- rock-salt barium monoxide: first-order quasi-harmonic phonons in HSE06 (with r²SCAN's k-mesh correction) vibrationally corrected HSE06 volume V at T = 300 K 21.52 A^3/atom, degree of cancellation of the positive part of the thermal expansion by negative-γ phonon modes at 300 K with the HSE06 hybrid functional 0.00 %
- orthorhombic silver thiogallate (AgGaS2) (space group #33): first-order quasi-harmonic phonons in HSE06+D3 (with r²SCAN's k-mesh correction) vibrationally corrected HSE06 volume V at T = 300 K 21.10 A^3/atom, degree of cancellation of the positive part of the thermal expansion by negative-γ phonon modes at 300 K with the HSE06 hybrid functional 21 % [lab value: AgGaS2 (I-42d): volume = 21.30 Å³/atom (diffraction)]